[r2SCAN meta-GGA] K2TeO3 in Cc, No. 9: V/N = 20.0 Å^3/atom [measured: K2TeO3 (P-3): volume = 20.11 Å³/atom (diffraction)]
[MACE-MPA-0+D3(BJ) (machine-learned potential)] InAlO3 in C2/m, No. 12: V/N = 11.7 Å^3/atom
[HSE06 hybrid DFT] YAu2Tl in Fm-3m, No. 225: V/N = 21.7 Å^3/atom
[TM] Mg3ZnSe2Te2 in R3m: V/N = 28.1 Å^3/atom
[vdW-DF3-opt2] BaAgIn6 in P4/mmm: V/N = 27.8 Å^3/atom
[r2SCAN meta-GGA] Mo3WN4 in P-6m2, No. 187, ε_[11-20] = +1.6%, uniaxial: V/N = 10.2 Å^3/atom
[r2SCAN+D3(BJ)] HfW2S6 in P-31m, No. 162: V/N = 19.0 Å^3/atom
[r2SCAN meta-GGA] Y2LuAlS6 in R3, No. 146: V/N = 22.6 Å^3/atom
[DFT (PBEsol)] Hf2TeSe in Pc, No. 7: V/N = 20.9 Å^3/atom
[r2SCAN meta-GGA] GeSiC2 in R3m, No. 160: V/N = 11.6 Å^3/atom
[r2SCAN meta-GGA] Ta3Ga in Pm-3n, No. 223: V/N = 17.2 Å^3/atom
[DFT-LDA] Cu2CdSnSeTe3 in Cm, No. 8, ε_[010] = +3%, uniaxial: V/N = 27.8 Å^3/atom
[rVV10] InGaSTe in P-3m1, No. 164: V/N = 29.3 Å^3/atom
[HSE06 hybrid DFT] MnAl2 in P6/mmm, No. 191 (remark: not the ground state): V/N = 16.5 Å^3/atom
[revTPSS] AgSc2AsSe2 in I-4m2, No. 119, ε_[100] = +2%, uniaxial: V/N = 27.6 Å^3/atom
[AM05] TiPdNiSn in F-43m, No. 216: V/N = 15.1 Å^3/atom
[PET-MAD-S 1.6 (machine-learned potential)] In2Ga2P3Sb in Amm2, No. 38: V/N = 25.0 Å^3/atom
[PET-MAD-S 1.6 (machine-learned potential)] Au2Ag2Al in I4/mmm, No. 139: V/N = 16.9 Å^3/atom
[r2SCAN meta-GGA] Zr2Ag2AlGa in P-6m2, No. 187: V/N = 18.4 Å^3/atom
[DFT (PBEsol)] CaZnSbH in P3m1, No. 156: V/N = 18.9 Å^3/atom
[DFT-LDA] CuAlSnSe4 in I-4, No. 82, +1% biaxial strain parallel to (001): V/N = 23.8 Å^3/atom
[HSEsol] TiVSi in P4/nmm, No. 129: V/N = 13.9 Å^3/atom
[r2SCAN meta-GGA] BaSi4O9 in C2: V/N = 11.4 Å^3/atom
[BEEF-vdW] ZrIrAuZn in I-4m2, No. 119: V/N = 17.0 Å^3/atom
[DFT-LDA] ZrMoZn4 in F-43m, +1% biaxial strain in the (111) plane: V/N = 14.4 Å^3/atom
[BEEF-vdW] LiCuInAlTe4 in I-4, No. 82: V/N = 31.3 Å^3/atom
[r2SCAN meta-GGA] CaInAlF6 in P312, No. 149: V/N = 16.9 Å^3/atom
[SevenNet-0+D3(BJ) (machine-learned potential)] Ca2BiSbO6 in C2/m, No. 12: V/N = 14.0 Å^3/atom
[r2SCAN meta-GGA] Co5Al4Ge in P4/mmm: V/N = 11.4 Å^3/atom
[TM] Ag3SO4F in P-43m: V/N = 13.6 Å^3/atom
[HSE06+D3] HfZr3Cl8 in R3m, No. 160: V/N = 21.5 Å^3/atom
[DFT-LDA] In2GaSb3 in P3m1, No. 156: V/N = 32.0 Å^3/atom